- cubic titanium(IV) carbide: AM05 V/N 9.9 Å³ per atom; vs experiment: volume 10.13 Å³/atom (diffraction)